As measured, unstrained LaH2 (Fm-3m) has a resistivity of 30 μΩ cm (295 K). With GGA-PBEsol, we obtain for fluorite-type LaH2 [Fm-3m] (-1% biaxial strain in the (001) plane) a lowest zone-center optical phonon frequency (negative if imaginary) of 846.9 cm^-1, a phonon-limited basal-plane resistivity at room temperature of 15.70 uOhm cm, a ρ_ph(300 K) along c of 16.86 uOhm cm, a λ of 0.197 and an electron MFP at room temperature of 10.59 nm. In experiments on AlSb (F-43m) at ambient pressure, the electron mobility is 200 cm²/(V s) (295 K, Hall mobility). In experiments on AlSb (zincblende, F-43m) at ambient pressure, the hole mobility is 400 cm²/(V s) (300 K). Calculations on AlSb [F-43m] (at 2 GPa) with PBEsol on HSE06 bands + spin-orbit coupling yield an electron mobility averaged over all directions at room temperature of 353.6 cm2/V·s and a hole mobility μ_h at room temperature (averaged over directions) of 498.7 cm2/V·s.